Q: What does HSE06 give for monoclinic KGeBr2F in P2_1/m?
A: The calculated minimum direct energy gap is 4.45 eV.

Q: What does r²SCAN give for hexagonal GaZnCa in P-6m2?
A: The solar absorptance αs (flat surface) is 35 %, the LSPR quality factor −ε′/ε″ (λ = 633 nm) is 0.43, the power reflection coefficient at 633 nm is 73 %, the luminous transmittance in daylight (10 nm film) is 29 %, the reflectivity difference ΔR between polarisations at λ = 633 nm is 20 points and the ratio of the two largest principal plasma energies (smaller/larger) is 0.57.

Task: estimate the r²SCAN result for trigonal MgSr3Ge2O8 in P-3m1.
Answer: heat of formation -2.69 eV atom⁻¹

Q: What does r2SCAN+rVV10 give for orthorhombic Pd2TeCl2 in Ibam?
A: The average volume per atom is 25.0 Å^3/atom.

Task: estimate the r²SCAN result for diaspore (aluminum oxide hydroxide).
Answer: magnetic moment 0.00 Bohr magnetons per atom

Q: What does r2SCAN+rVV10 give for tetragonal Cu8KSe8 in I4/mmm?
A: The heat of formation is -0.27 eV atom⁻¹.

Task: estimate the HSE06 result for tetragonal BiTl2ClF4 in P4/mmm.
Answer: calculated minimum direct energy gap 3.33 eV

Q: What does r2SCAN+rVV10 give for tetragonal BaLi2GeS4 in I-42m?
A: The dn_avg/dP is 13.94 10⁻³ per GPa, the largest stress-optical coefficient is 8.17 per TPa, the highest AO figure of merit for longitudinal acoustic waves is 8.42 10⁻¹⁵ s³/kg and the maximum Brillouin figure of merit n⁷p²/(ρv) is 325 10⁻⁹ m² s/kg.

Task: estimate the r²SCAN result for LaZn3P3 in P63/mmc.
Answer: ρ 4.96 g/cm^3, energy above the convex hull of competing phases 7 meV atom⁻¹ and cohesive energy 3.40 eV atom⁻¹

Q: What does isotropic Eliashberg theory in r2SCAN give for Li3MgB4 in P-6m2?
A: The isotropic Eliashberg Tc is 5.3 K.

Q: What does r²SCAN give for hexagonal LaB3N4 in P-62c?
A: The optical permittivity ε_opt is 5.57, the frequency of the lowest-lying optic mode at the zone centre is 106 cm⁻¹ and the ω_max(Γ) with LO–TO splitting is 1300 cm⁻¹.

In the lab, TaScBa2O6 (Fm-3m) shows a band gap of 4.66 eV (powder, diffuse reflectance).
Q: What does HSE06 give for double perovskite TaScBa2O6?
A: The calculated minimum direct energy gap is 4.70 eV, the ρ is 7.13 g/cm^3 and the energy above the convex hull of competing phases is -88 meV atom⁻¹.

Task: estimate the r²SCAN result for tetragonal In2LiSb in P4/mmm.
Answer: solar absorptance αs (flat surface) 22 %, LSPR quality factor −ε′/ε″ (λ = 300 nm) 1.23, power reflection coefficient at 300 nm 68 %, luminous transmittance in daylight (10 nm film) 23 % and reflectivity difference ΔR between polarisations at λ = 300 nm 11 points

Task: estimate the r2SCAN+rVV10 with independent particles and HSE06's gap, where absorption reaches 1 per μm result for beta-tin(II) tungstate (remark: by direct transitions alone, 0.02 eV above the indirect gap).
Answer: absorption onset (α = 1 μm⁻¹) 4.62 eV

Q: What does r2SCAN+rVV10 give for La2Si3B in Imm2?
A: The magnetic moment is 0.00 Bohr magnetons per atom.

Task: estimate the HSE06 result for rhombohedral SrLi4TeS2 in R-3m.
Answer: magnetic moment 0.00 Bohr magnetons per atom